DFT results

| Formula | Symmetry | Case | Method | Remark | Result | expt. |
|---|---|---|---|---|---|---|
| tetragonal Nb4Ta3N7 | No. 139 | biaxial ε_∥ = -2%, (001) plane | GGA-PBE | - | a-axis length 3.047 angstrom; lattice parameter c 31.80 angstrom; ρ 11.39 g/cc; nearest-neighbor distance averaged over all atoms 2.168 angstrom; shortest bond length from Nb to its first coordination sphere 2.172 angstrom; maximum distance from Nb to its first-shell neighbors 2.404 angstrom | - |
| monoclinic AlGa3In2N6 | No. 8 | - | MACE-MPA-0 (machine-learned potential) | - | lowest q = 0 optical phonon frequency ν_opt (minus sign if imaginary) 85.87 cm^-1 | - |
| tetragonal FeCoN2 | No. 115 | biaxial ε_∥ = +1.6%, (001) plane | PET-OMat-S (machine-learned potential) | - | lowest q = 0 optical phonon frequency ν_opt (minus sign if imaginary) 122.7 cm^-1 | - |
| tetragonal ZrAl2PbO6 | No. 123 | - | GGA-PBEsol | - | direction-averaged hole mass m_h (harmonic mean) 0.458 mₑ | - |
| orthorhombic Hf2CGe | No. 44 | cell parameters taken from Hf2CSi | LAK | - | near-Fermi-level density of states (DOS, window half-width ≈ 0.2 eV) 0.635 states/eV per atom; mean Fermi velocity ⟨v_F⟩ 3.531 10⁵ m/s | - |
| Ge4NH4Br | - | two-dimensional crystal | GGA-PBEsol | doubtful | ionisation energy 4.63 eV | - |
| monoclinic Al4PAsSb2 | No. 6 | cell parameters taken from Ga4PAsSb2 | MS2 | - | calculated energy gap 1.05 eV | - |
| W | Im-3m | - | GGA-PBEsol | - | bulk modulus K 327 GPa | bulk modulus 314 GPa (bcc) |
| Sb2O2ClBr | - | two-dimensional crystal, in-plane uniaxial ε = +4.8%, ⊥ shortest lattice translation | GGA-PBEsol | - | CBM effective mass 0.28 mₑ | - |
| orthorhombic Nb3W2 | No. 69 | - | PET-MAD-S 1.6 (machine-learned potential) | - | formation enthalpy -0.02 eV/atom | - |
| monoclinic Ru2TiWO8 | No. 10 | - | GGA-PBEsol | - | formation enthalpy -1.84 eV/atom | - |
| Bi2TiAlO6 | I4/m | at 12 GPa | GGA-PBE | - | near-Fermi-level density of states (DOS, window half-width ≈ 0.2 eV) 0.313 states/eV per atom | - |
| rhombohedral Si5C3Ge2 | No. 160 | - | PET-MAD-S 1.6 (machine-learned potential) | - | C44 77.35 GPa | - |
| cubic ordered CuI0.25Cl0.75 | No. 215 | - | optB88-vdW | - | direction-averaged hole mass m_h (harmonic mean) 0.678 mₑ | - |
| monoclinic MoWSSe3 | No. 8 | biaxial ε_∥ = -1.6%, (100) plane | PBE+D3(BJ) | - | V/N 18.7 A^3/atom | - |
| trigonal ordered Cd0.5Zn0.5Se | No. 156 | - | GGA-PBEsol | - | V/N 25.2 A^3/atom | - |
| TiFeO3 | R3c | +0.75% biaxial strain in the (0001) plane | GGA-PBEsol | - | a-axis length 5.076 angstrom; lattice parameter c 13.69 angstrom; ρ 4.950 g/cc; nearest-neighbor distance averaged over all atoms 1.925 angstrom; shortest bond length from Fe to its first coordination sphere 2.022 angstrom; maximum distance from Fe to its first-shell neighbors 2.131 angstrom | unstrained TiFeO3 (LiNbO3-type, R3c): a = 5.124, c = 13.747 Å (hexagonal setting, synchrotron powder XRD); unstrained TiFeO3 (wangdaodeite (LiNbO3 type), R3c): density 4.9 g/cm³ |
| Na2H6SnSe6 | - | sheet | HSE06@PBE | - | ionisation energy 6.06 eV | - |
| tetragonal CoWHfSi2 | No. 119 | - | PET-OMat-S (machine-learned potential) | - | formation enthalpy -0.32 eV/atom | - |
| IrCo3Si4 | R3 | -1% biaxial strain in the (0001) plane | MACE-MPA-0 (machine-learned potential) | - | lowest q = 0 optical phonon frequency ν_opt (minus sign if imaginary) 129.5 cm^-1 | - |
| GeSc2Se2Te2 | I-4m2 | - | GGA-PBEsol | - | calculated min. direct gap 0.447 eV | - |
| monoclinic AlSc5N6 | No. 12 | biaxial ε_∥ = +0.8%, (001) plane | GGA-PBE | - | V/N 11.1 A^3/atom | - |
| tetragonal Al7Ni | No. 139 | biaxial ε_∥ = +1.2%, (001) plane | MEAM (force field) | - | lowest q = 0 optical phonon frequency ν_opt (minus sign if imaginary) 128.9 cm^-1 | - |
| cubic WRb2Br6 | No. 225 | - | r²SCAN | - | bulk modulus K 15 GPa | - |
| trigonal Nb6CN2 | No. 149 | - | GGA-PBEsol | - | formation enthalpy -0.95 eV/atom | - |
| rhombohedral Ti2Si3C3Sn2 | No. 160 | - | rVV10 | doubtful: it includes the strain energy of another functional's geometry | formation enthalpy 0.37 eV/atom | - |
| KNbO3 | Pm-3m | - | GGA-PBE | - | ΔE (vs. R3m phase) 13.84 meV/atom | - |
| monoclinic MnMo3N4 | No. 10 | - | GGA-PBE | - | mean Mn-site bond distance (CN = 6) 2.097 angstrom | - |
| HfZrTi2O8 | Cmm2 | - | GGA-PBEsol | - | direction-averaged hole mass m_h (harmonic mean) 2.476 mₑ | - |
| hexagonal Sr3BAsO3 | No. 194 | - | GGA-PBE | doubtful | direction-averaged hole mass m_h (harmonic mean) 1.137 mₑ | - |
| tetragonal VTiCa2O6 | No. 123 | cell parameters taken from Sr2TiVO6 | SCAN | - | near-Fermi-level density of states (DOS, window half-width ≈ 0.2 eV) 0.191 states/eV per atom; spin polarisation in the vicinity of the Fermi level 99.75 %; highest spin magnetic moment among all atomic sites 0.974 μ_B | - |
| Al3As2Sb | Cm | +2% biaxial strain in the (001) plane | DFT-LDA | - | CBM effective mass 0.35 mₑ | - |